First-principles data

compound; case; theory; work function [eV]; measured
1T-TaSe2; atomically thin sheet, 2-layer-thick film; r²SCAN; 4.84; TaSe2 (P63/mmc): work function = 5.5 eV (film, 4 layers, in-situ ultraviolet photoemission)